Crystal	Space group	Theory	Computed energy band gap [eV]	measured
cubic HfBe	Pm-3m, No. 221	r2SCAN	0.0	-
monoclinic CsGeICl2	Cm, No. 8	HSE06	2.4	-
hexagonal ZrZn2	P6/mmm, No. 191	r2SCAN	0.0	ZrZn2 (Fd-3m): band gap 0 eV (a metal, no gap)
tetragonal TaON	I4_1md, No. 109	HSE06	2.6	TaON (P21/c): band gap 2.5 eV (approximate value)
rhombohedral Ca3UO6	R-3, No. 148	r2SCAN	2.5	-
tetragonal Ba2PbO4	I4/mmm, No. 139	HSE06+D3	2.7	band gap 1.45 eV (powder, diffuse reflectance)
trigonal Ba2Ga3SiH3	P3m1, No. 156	HSE06	0.0	-
monoclinic LiB6C	C2/m, No. 12	r2SCAN	0.0	-
triclinic Lu2Hf5O13	P1, No. 1	HSE06	6.0	-
ZrGeTe	P-3m1	PBE	0.0	ZrGeTe (tetragonal ZrSiS-type (PbFCl-type), P4/nmm): band gap 0 eV (metallic, no gap)
NaPS3	Cc	HSE06	3.5	-
orthorhombic MgBeO2	Pna2_1, No. 33	DD-r2SCANH	8.6	-
orthorhombic CaMnF5	Immm, No. 71	r2SCAN+U	0.8	-
Na2MgF4	I4/mmm	r2SCAN0	9.6	-
orthorhombic VOCl	Pmmn, No. 59	r2SCAN+U+rVV10	1.6	optical gap 2.1 eV (roughly, at an unstated temperature, by optical absorption, on thin flakes)
UB4	P4/mbm	r2SCAN	0.0	band gap 0 eV (a metal, no gap)